Calculated properties

Task: estimate the PBEsol result for ZrTi₂AgIn₂ in I4/mmm, no. 139.
Answer: density of states within about 0.4 eV of the Fermi level 0.927 states/eV per atom, shear modulus (Hill average) 50.41 GPa, Young's modulus (Hill average) 131.5 GPa, elastic constant C11 159.3 GPa, elastic constant C12 80.82 GPa and elastic constant C13 93.68 GPa

Task: estimate the r2SCANh result for InGaN₂ in P3m1, no. 156 (-2% uniaxial strain along [0001]).
Answer: calculated band gap 1.5 eV
Experimentally, In0.5Ga0.5N (alloy, wurtzite, P63mc) has a band gap of 1.75 eV (film, 295 K, optical absorption).